Rb$_2$Cu$_2$SSe [Amm2] by MACE-MPA-0 (machine-learned potential) => atomic volume 32.5 Å³ per atom
TiP [Fm$\bar{3}$m] by PET-OMat-S (machine-learned potential) => atomic volume 15.5 Å³ per atom
KN3 [P4/mmm] by hybrid DFT (HSE06) => atomic volume 17.9 Å³ per atom [experiment: KN3 (I4/mcm): volume 16.62 Å³/atom (diffraction)]
AgCuIn$_2$SeS$_3$ [P1] by hybrid DFT (HSE06) => atomic volume 23.9 Å³ per atom
TaRu5Al4 [P4/mmm] by revTPSS => atomic volume 13.8 Å³ per atom
SrMgZnSi$_2$ [I$\bar{4}$m2] by DFT (r2SCAN) => atomic volume 20.7 Å³ per atom
WMoRh$_2$ [Pmm2] by MACE-MPA-0 (machine-learned potential) => atomic volume 14.8 Å³ per atom
BaMgW$_2$O$_8$ [I$\bar{4}$m2] by r²SCAN+rVV10 => atomic volume 16.0 Å³ per atom
Hf$_2$Ti$_3$ZrN$_6$ [P$\bar{3}$m1] by PET-MAD-S 1.6 (machine-learned potential) => atomic volume 10.7 Å³ per atom
Ni$_6$HfAl [P$\bar{6}$m2] by DFT (r2SCAN) => atomic volume 11.8 Å³ per atom
BaCoPtP$_2$ [I$\bar{4}$m2] by vdW-DF2 => atomic volume 21.7 Å³ per atom
H$_3$SI [R3m] by PET-OMAD-S+D3(BJ) (machine-learned potential) => atomic volume 16.2 Å³ per atom